DFT results

[PET-OMat-S (machine-learned potential)] AlIn7Ga4As12 in P1, No. 1: Hill-averaged shear modulus G_H = 29.13 GPa, Young's modulus (Voigt–Reuss–Hill average) = 73.65 GPa, maximum phonon frequency at Γ (simulation cell) = 321.6 1/cm, alloy formation enthalpy from the Cm parent compounds In2GaAs3 and Al2GaAs3 = 4.606 meV atom⁻¹
[EAM (force field)] W12TaMo in P-1, No. 2: Hill-averaged shear modulus G_H = 147.8 GPa, Young's modulus (Voigt–Reuss–Hill average) = 380.0 GPa, maximum phonon frequency at Γ (simulation cell) = 244.5 1/cm, alloy formation enthalpy from the C2/m parent compounds W6Mo and W6Ta = -3.010 meV atom⁻¹, ν_H = 0.285, longitudinal wave velocity of the polycrystalline aggregate = 5.167 km/s
[GFN1-xTB (tight binding)] Ge5Si7 in Cm: Hill-averaged shear modulus G_H = 41.16 GPa, Young's modulus (Voigt–Reuss–Hill average) = 105.2 GPa
[SevenNet-0 (machine-learned potential)] MgMnMo2N4 in P-3m1, No. 164: Hill-averaged shear modulus G_H = 75.62 GPa, Young's modulus (Voigt–Reuss–Hill average) = 206.2 GPa, second-order elastic constant C11 = 428.9 GPa, second-order elastic constant C12 = 288.6 GPa, second-order elastic constant C13 = 134.3 GPa, second-order elastic constant C33 = 352.7 GPa
[SevenNet-l3i5 (machine-learned potential)] SnSiO4 in Cmmm: Hill-averaged shear modulus G_H = 121.9 GPa, Young's modulus (Voigt–Reuss–Hill average) = 307.9 GPa
[Stillinger-Weber (force field)] Cd2SeS in P-4m2: Hill-averaged shear modulus G_H = 35.94 GPa, Young's modulus (Voigt–Reuss–Hill average) = 89.15 GPa, alloy formation enthalpy from the F-43m parent compounds CdSe and CdS = 5.056 meV atom⁻¹, ν_H = 0.240, longitudinal wave velocity of the polycrystalline aggregate = 4.447 km/s, S-wave velocity of the polycrystalline material = 2.600 km/s
[PBEsol] L10 CuNi in P4/mmm, No. 123: Hill-averaged shear modulus G_H = 73.93 GPa, Young's modulus (Voigt–Reuss–Hill average) = 197.5 GPa, mixing enthalpy (reference states: Ni and Cu, both in space group Fm-3m) = 49.17 meV atom⁻¹, ν_H = 0.336, longitudinal wave velocity of the polycrystalline aggregate = 5.632 km/s, S-wave velocity of the polycrystalline material = 2.802 km/s; vs observed: Cu0.5Ni0.5 (alloy, Fm-3m): Young's modulus = 200 GPa (film, homogeneous annealed foil, (111) texture, in-plane, microtensile test)
[SevenNet-l3i5 (machine-learned potential)] ScInGaAlO6 in R3, No. 146: Hill-averaged shear modulus G_H = 82.18 GPa, Young's modulus (Voigt–Reuss–Hill average) = 214.6 GPa, second-order elastic constant C11 = 322.2 GPa, second-order elastic constant C12 = 152.2 GPa, second-order elastic constant C13 = 113.7 GPa, second-order elastic constant C33 = 266.5 GPa
[EAM (force field)] Fe8Co4Ni3Pd in Pmm2: Hill-averaged shear modulus G_H = 43.43 GPa, Young's modulus (Voigt–Reuss–Hill average) = 118.2 GPa, maximum phonon frequency at Γ (simulation cell) = 289.9 1/cm, ν_H = 0.361, longitudinal wave velocity of the polycrystalline aggregate = 4.822 km/s, S-wave velocity of the polycrystalline material = 2.249 km/s
[PBEsol] Sr2Ca2AsPBr2 in I4/mmm (remark: doubtful): Hill-averaged shear modulus G_H = 23.95 GPa, Young's modulus (Voigt–Reuss–Hill average) = 60.30 GPa, ν_H = 0.259, longitudinal wave velocity of the polycrystalline aggregate = 4.354 km/s, S-wave velocity of the polycrystalline material = 2.483 km/s, θ_D from elastic constants = 271.1 K
[SevenNet-0 (machine-learned potential)] MgSiO3 (magnesium metasilicate) in C2/m, No. 12: Hill-averaged shear modulus G_H = 73.15 GPa, Young's modulus (Voigt–Reuss–Hill average) = 178.6 GPa, ν_H = 0.221, longitudinal wave velocity of the polycrystalline aggregate = 7.970 km/s, S-wave velocity of the polycrystalline material = 4.770 km/s, θ_D from elastic constants = 720.6 K; vs observed: MgSiO3 (Pbca): Poisson's ratio = 0.215 (295 K, Voigt-Reuss-Hill average of measured elastic constants), Debye temperature = 732 K (single crystal, from elastic constants, mean sound speed from measured single-crystal elastic constants); MgSiO3 (bridgmanite, Pnma): longitudinal speed of sound = 10.94 km/s; MgSiO3 (enstatite, orthorhombic pyroxene): shear modulus = 75.7 GPa (298 K, isotropic average); MgSiO3 (perovskite, Pnma): transverse speed of sound = 6.53 km/s (298 K); MgSiO3 (phase not stated): Young's modulus = 90 GPa (ceramic)
[SevenNet-l3i5+D3(BJ) (machine-learned potential)] BiSbSeTe2 in R3m, No. 160: Hill-averaged shear modulus G_H = 16.58 GPa, Young's modulus (Voigt–Reuss–Hill average) = 44.12 GPa, second-order elastic constant C11 = 70.63 GPa, second-order elastic constant C12 = 30.80 GPa, second-order elastic constant C13 = 35.63 GPa, second-order elastic constant C33 = 49.38 GPa
[PET-OMat-S (machine-learned potential)] ordered NiGe0.5Si0.5 in Pmc21, No. 26: Hill-averaged shear modulus G_H = 56.11 GPa, Young's modulus (Voigt–Reuss–Hill average) = 149.4 GPa, ν_H = 0.331, longitudinal wave velocity of the polycrystalline aggregate = 5.625 km/s, S-wave velocity of the polycrystalline material = 2.826 km/s, θ_D from elastic constants = 402.4 K
[PBE] YSc4N5 in C2/m, No. 12: Hill-averaged shear modulus G_H = 142.5 GPa, Young's modulus (Voigt–Reuss–Hill average) = 340.6 GPa
[Stillinger-Weber (force field)] ordered Cd0.2Hg0.4Zn0.4Te in Cm, No. 8: Hill-averaged shear modulus G_H = 17.77 GPa, Young's modulus (Voigt–Reuss–Hill average) = 47.33 GPa, ν_H = 0.332, longitudinal wave velocity of the polycrystalline aggregate = 3.230 km/s, S-wave velocity of the polycrystalline material = 1.622 km/s, θ_D from elastic constants = 171.4 K
[PET-MAD-S 1.6 (machine-learned potential)] YRe2GeC in Cmcm: Hill-averaged shear modulus G_H = 68.12 GPa, Young's modulus (Voigt–Reuss–Hill average) = 182.6 GPa, maximum phonon frequency at Γ (simulation cell) = 788.8 1/cm, ν_H = 0.340, longitudinal wave velocity of the polycrystalline aggregate = 4.966 km/s, S-wave velocity of the polycrystalline material = 2.445 km/s
[PET-OMat-S (machine-learned potential)] GaAl3B2As4P2 in Cm: Hill-averaged shear modulus G_H = 50.42 GPa, Young's modulus (Voigt–Reuss–Hill average) = 126.4 GPa, maximum phonon frequency at Γ (simulation cell) = 628.1 1/cm, alloy formation enthalpy from the Cm parent compounds GaAl3B2P6 and GaAl3B2As6 = 7.075 meV atom⁻¹, ν_H = 0.254, empirically predicted hardness H_V = 7.614 GPa
[SevenNet-0 (machine-learned potential)] ordered Ge1.5Si1.5N4 in Cc, No. 9: Hill-averaged shear modulus G_H = 98.62 GPa, Young's modulus (Voigt–Reuss–Hill average) = 250.6 GPa
[PET-MAD-S 1.6 (machine-learned potential)] Ga3PAsSb in Cm, No. 8: Hill-averaged shear modulus G_H = 39.20 GPa, Young's modulus (Voigt–Reuss–Hill average) = 97.10 GPa, ν_H = 0.238, empirically predicted hardness H_V = 5.920 GPa, longitudinal wave velocity of the polycrystalline aggregate = 4.733 km/s, S-wave velocity of the polycrystalline material = 2.774 km/s
[MACE-MPA-0 (machine-learned potential)] Li4Sc2BiSbS8 in P-1: Hill-averaged shear modulus G_H = 25.21 GPa, Young's modulus (Voigt–Reuss–Hill average) = 64.28 GPa, maximum phonon frequency at Γ (simulation cell) = 302.4 1/cm, alloy formation enthalpy from the C2/m parent compounds Li2ScBiS4 and Li2ScSbS4 = -0.436 meV atom⁻¹
[PBEsol] ordered HgTe0.75Se0.25 in P-43m, No. 215 (remark: doubtful): Hill-averaged shear modulus G_H = 11.07 GPa, Young's modulus (Voigt–Reuss–Hill average) = 30.65 GPa, ν_H = 0.385, longitudinal wave velocity of the polycrystalline aggregate = 2.731 km/s, S-wave velocity of the polycrystalline material = 1.181 km/s, θ_D from elastic constants = 123.8 K
[GFN1-xTB (tight binding)] Sn3Si4Ge7 in Cm, No. 8: Hill-averaged shear modulus G_H = 31.47 GPa, Young's modulus (Voigt–Reuss–Hill average) = 82.22 GPa
[rev-vdW-DF2] AgPt in P4/mmm, No. 123: Hill-averaged shear modulus G_H = 44.58 GPa, Young's modulus (Voigt–Reuss–Hill average) = 122.8 GPa, ν_H = 0.378, longitudinal wave velocity of the polycrystalline aggregate = 3.851 km/s, S-wave velocity of the polycrystalline material = 1.706 km/s, θ_D from elastic constants = 225.5 K
[PBEsol] CdHgSTe in Cm (remark: doubtful): Hill-averaged shear modulus G_H = 12.71 GPa, Young's modulus (Voigt–Reuss–Hill average) = 35.00 GPa, ν_H = 0.377, longitudinal wave velocity of the polycrystalline aggregate = 3.116 km/s, S-wave velocity of the polycrystalline material = 1.383 km/s, θ_D from elastic constants = 150.3 K